First-principles data

According to EV93, CsRb₃Cd₂Pb₂ in #6 has a CBM effective mass of 0.22 m_e.
At the HSE06 level, a neutral Zr antisite on the Hf site (site 2 of 4) in a sheet of Hf₄ZrSe₈Te₂ (supercell of 30 atoms) (remark: doubtful: the cell may not be fully relaxed) shows an IP of 5.20 eV.
At the rVV10 level, a Rb₂TcBr₂I₄(0 0 1) slab in #12 (12.6 Å slab) shows a work function Φ of 5.26 eV.
According to HSE06, hexagonal CsVCl3 in P63/mmc (remark: not the ground state) has an atomic volume of 29.4 Å³/atom. Experiment gives it a volume of 26.79 Å³/atom (diffraction).
According to optB88-vdW, PtTa2Se6 in C2/m has a density of states within about 0.4 eV of the Fermi energy of 0.175 states/eV per atom.
According to r2SCAN+SOC, TiAg₃Zn₁₂ in #123 has a density of states within about 0.4 eV of the Fermi energy of 0.288 states/eV per atom.
At the PBEsol level, a Nb₂MnPd(1 1 0) slab in #123 (6.1 Å slab) (remark: doubtful) shows a density of states within about 0.2 eV of the Fermi energy of 0.617 states/eV per atom.
According to r2SCAN, Cu₄Cd₂Si₂Te₅S₃ in #1 has an atomic volume of 24.5 Å³/atom.
According to HISS, a Pd-on-Si substitution in akimotoite (MgSiO₃) in #148 (1/14 substitution) has a calculated maximum gap around the Fermi energy of 5.498 eV and a calculated gap between the highest occupied and lowest unoccupied levels of 5.498 eV. Experiment gives undoped MgSiO3 (enstatite, Pbca) a band gap of 8.8 eV (300 K, normal-incidence specular reflectance).
According to r2SCAN, a neutral Bi antisite on the As site in Sc₄AsSb₂Bi in #10 (supercell of 32 atoms) has an average displacement of first-nearest-neighbor atoms away from the defect site of 0.147 Å and a largest host-atom relaxation distance of 0.154 Å.
At the OFR2 level, CdIn8 in I4/mmm shows an atomic volume of 25.2 Å³/atom.
At the r2SCAN level, a neutral Co interstitial in PbCo₂F₆ in #162 (supercell of 27 atoms) shows a net μ_spin per cell of 19 μB and a largest single-site spin moment (m_max) of 2.759 μB.